Computed values

When indium oxide in No. 12 is calculated with r²SCAN, the average volume per atom is 12.3 A^3/atom. Experiment gives In2O3 (R-3c) a volume of 12.61 Å³/atom (diffraction).
When La4InGa3O12 in No. 2 is calculated with r²SCAN, the CBM effective mass is 0.51 mₑ.
When Y3CuO in No. 127 is calculated with MACE-MPA-0 (machine-learned potential), the polycrystalline shear modulus in the Voigt-Reuss-Hill approximation is 44.62 GPa, the modulus of elasticity (Hill average) is 112.0 GPa, the elastic modulus C11 is 128.1 GPa, the elastic modulus C12 is 43.09 GPa, the elastic modulus C13 is 52.49 GPa and the elastic modulus C33 is 135.8 GPa.
When Cu3AsSe4 in No. 215 (-2% strain applied along the [001] axis) is calculated with HSE, the density of states within about 0.2 eV of the Fermi energy is 0.162 states/eV per atom.
We ran r²SCAN on MnCoNi14 in No. 38 and found that its maximum first-shell bond length around cobalt is 2.492 Å.
We ran vdW-DF-cx on antimony pentachloride in No. 194 (at 0.5 GPa) and found that its CBM effective mass is 0.47 mₑ.
When Sn4HgSe2Te3 in No. 160 is calculated with r²SCAN, the density of states within about 0.2 eV of the Fermi energy is 0.134 states/eV per atom.
We ran MACE-MPA-0 (machine-learned potential) on TiFeCoGe in No. 216 and found that its polycrystalline shear modulus in the Voigt-Reuss-Hill approximation is 90.64 GPa, its modulus of elasticity (Hill average) is 239.9 GPa, its elastic modulus C11 is 308.5 GPa, its elastic modulus C12 is 185.5 GPa, its elastic modulus C44 is 117.5 GPa and its νH is 0.324.
When Fe5PtNi6 in No. 65 is calculated with PET-OMat-S (machine-learned potential), the lowest zone-center optical phonon frequency (negative if imaginary) is 121.1 cm-1.
We ran r²SCAN+rVV10 on GeSb4S7 in No. 164 (ε_biax = +1.5% in the (0001) plane) and found that its lattice parameter along the a axis is 3.933 Å, its unit cell dimension c is 21.36 Å, its theoretical density is 4.551 g/cm3, its average nearest-neighbor distance is 2.702 Å, its shortest S–neighbor distance in the first coordination shell is 2.667 Å and its maximum first-shell bond length around sulfur is 2.900 Å.
We ran PET-OMat-S (machine-learned potential) on WPt5 in No. 123 (at 8 GPa) and found that its average volume per atom is 15.2 A^3/atom.
We ran GGA-PBEsol on Li2InAlS2TeSe in P1 and found that its formation enthalpy is -0.94 eV per atom.